Computed values

crystal & space group & case & functional & remark & theoretical band gap Eg [eV] & experiment \\
\hline
orthorhombic Ag1 Mo1 Pt1 & Cmmm, No. 65 & - & r2SCAN+SOC & - & 0.00 & - \\
rhombohedral Co3 Cr1 S6 & R-3, No. 148 & - & HSE06 & - & 0.00 & - \\
Pd3Hf & Pm-3m & - & BEEF-vdW & - & 0.00 & - \\
1T-PtS2 & - & +3% biaxial strain in the (10-10) plane & HSE06+D3 & - & 1.30 & unstrained PtS2 (P-3m1): band gap 0.7 eV (powder, quoted from Hulliger) \\
tetragonal ordered CuAl0.5Ga0.5Se2 & I-4, No. 82 & - & LDA & - & 0.60 & CuAl0.5Ga0.5Se2 (alloy): band gap 2.21 eV (single crystal, 10 K, from A exciton series, wavelength-modulated reflectivity) \\
cubic Ba4 Pt1 & Pm-3m, No. 221 & +1.5% biaxial strain in the (001) plane, other dimensions held & HSE06 & - & 0.00 & - \\
monoclinic As1 La4 P2 Se1 & P2/m, No. 10 & - & PBEsol+SOC & - & 0.00 & - \\
Co2P & I4/mmm & - & LDA & - & 0.00 & - \\
triclinic C14H12N2S4 & P-1, No. 2 & - & SCAN0 & - & 2.48 & - \\
cubic Cr1 Rb3 Te4 & I-43m, No. 217 & -0.5% biaxial strain in the (001) plane & HSE12s & - & 0.00 & - \\
WRh2Al & P4/mmm & +2% biaxial strain in the (100) plane, other dimensions held & vdW-DF-cx & - & 0.00 & - \\
Pb2IrO4 & I4/mmm & - & HSE06 & - & 0.00 & - \\
triclinic Ag1 Hg2 S2 Sc1 Se2 & P1, No. 1 & - & r2SCAN & - & 1.12 & - \\
rhombohedral I5 In4 Na1 & R-3m, No. 166 & +3.6% biaxial strain in the (0001) plane, other dimensions held & PBE0 & - & 2.94 & - \\
cubic Au4 Sn1 Sr1 & F-43m, No. 216 & - & HSE06 & - & 0.00 & - \\
KCuH3 & I4/mmm & on the lattice of KAuH3 & HSE06 & - & 2.37 & - \\
double perovskite La2FeCoO6 & R-3, No. 148 & -1.5% uniaxial strain along [0001] & HSE06 & - & 2.94 & - \\
TaMo3Se6Te2 & Cm & +1% uniaxial strain along [100] & HISS & - & 0.00 & - \\
2H-InAs & - & +2% uniaxial strain along [0001] & PBE0 & - & 0.96 & InAs (wurtzite, P63mc): band gap 0.48 eV (nanostructure, 10 K, polarized photocurrent spectroscopy) \\
LaNiGeN & P4/nmm & - & vdW-DF3-opt2 & - & 0.00 & - \\
Ag2Zn5Al & Pbam & +3% biaxial strain in the (010) plane, other dimensions held & r2SCAN & - & 0.00 & - \\
Ag2CdSiSe2Te2 & Pc & - & HSE06 & - & 1.03 & - \\
trigonal Ag2 F6 Pt1 & P-3m1, No. 164 & - & GW (G0W0 from PBE) & - & 3.93 & - \\
tetragonal Cd1 Cu2 Se4 Sn1 & I-4, No. 82 & on the lattice of Cu2ZnSnSe4 & GAM & - & 0.00 & unstrained Cd1 Cu2 Se4 Sn1 (stannite, I-42m): band gap 0.94 eV (direct) \\
cubic Mg1 O4 Sr3 & Pm-3m, No. 221 & - & DD-r2SCANH+SOC & - & 4.94 & - \\
Ta3Cu5 & P4/mmm & +0.8% biaxial strain in the (001) plane & PBEsol & - & 0.00 & - \\
C5H5Cl3Zr & P21/m & at 1.5 GPa & HSE06+D3 & - & 4.49 & - \\
orthorhombic Co1 Fe2 Ga4 Ir4 Ni3 Ti2 & Fmm2, No. 42 & - & PBEsol & - & 0.00 & - \\
hexagonal Ge1 Pt2 Si2 & P63/mmc, No. 194 & on the lattice of Pt2SnSi2 & r2SCAN & - & 0.00 & - \\
triclinic CH3N3O2Se & P-1, No. 2 & - & LDA & - & 3.37 & - \\
tetragonal Ni3 P2 & P-4m2, No. 115 & - & TM & - & 0.00 & - \\
stannite Cu2CdGeSe4 & I-42m & +2% biaxial strain in the (001) plane & r2SCAN & doubtful: the gap is so narrow that the bands may be crossed or inverted & 0.03 & unstrained Cu2CdGeSe4 (α, stannite type, I-42m): band gap 1.2 eV \\